{"compound": "C11b niobium disilicide", "space_group": "I4/mmm, #139", "method": "DFT (r2SCAN)", "average volume per atom [Å3/atom]": 14.7, "experiment": "NbSi2 (P6222): volume 14.60 Å³/atom (diffraction)"}
{"compound": "cubic CoVSi", "space_group": "F-43m, #216", "method": "DFT (PBE)", "lowest q = 0 optical phonon frequency ν_opt (minus sign if imaginary) [cm^-1]": 296.5}
{"compound": "orthorhombic Zr2TiO6", "space_group": "Immm, #71", "method": "rigid-ion Morse (force field)", "average volume per atom [Å3/atom]": 10.7}
{"compound": "rhombohedral Ru11Mo", "space_group": "R32, #155", "system": "+1% [1-100] uniaxial strain, lateral dimensions fixed", "method": "GFN1-xTB (tight binding)", "ΔE vs. the undeformed cell [meV/atom]": 1.714, "uniaxial tensile stress (negative in compression) [GPa]": 3.405}
{"compound": "tetragonal NiCoBi2O6", "space_group": "P4mm, #99", "system": "uniaxially strained by +1% along [001]", "method": "rev-vdW-DF2", "N(E) within ~0.2 eV of EF [states/eV per atom]": 0.465, "degree of spin polarisation around EF [%]": -39.97, "maximum site-projected spin moment [μB]": 0.750, "ΔE vs. the undeformed cell [meV/atom]": 0.247, "uniaxial tensile stress (negative in compression) [GPa]": 0.807}
{"compound": "TaNbN2", "space_group": "C2/m", "system": "-0.8% uniaxial strain along [100]", "method": "DFT (r2SCAN)", "calculated band-gap energy [eV]": 0.00}
{"compound": "kagome iron germanide", "system": "FM ordering", "method": "revTPSS", "net magnetic moment μ [μB/atom]": 0.72, "experiment": "FeGe (cubic B20, P213): saturation moment per atom 0.5 μB"}
{"compound": "MgCdZn2O4", "space_group": "P3m1", "system": "at 4 GPa", "method": "GW (G0W0 from PBE)", "calculated minimum vertical band gap [eV]": 1.514}
{"compound": "orthorhombic WTiAs2", "space_group": "Imm2, #44", "system": "+1% isotropic strain within the (010) plane", "method": "optB88-vdW", "ΔE vs. the undeformed cell [meV/atom]": 2.419, "mean biaxial stress (tension positive) [GPa]": 2.295}
{"compound": "hexagonal WSSe", "space_group": "P-6m2, #187", "system": "+1% isotropic strain within the (0001) plane", "method": "PBE+D3(BJ)", "strain along the (0001) plane normal [%]": -0.346}
{"compound": "sulvanite VCu3S4", "method": "WC", "calculated band-gap energy [eV]": 1.05, "experiment": "optical gap 1.3 eV (at an unstated temperature, by infrared absorption)"}
{"compound": "orthorhombic Na2GeO3 (sodium germanate)", "space_group": "Cmc21, #36", "system": "+0.75% isotropic strain within the (001) plane", "method": "HSE06@PBE", "calculated band-gap energy [eV]": 4.80}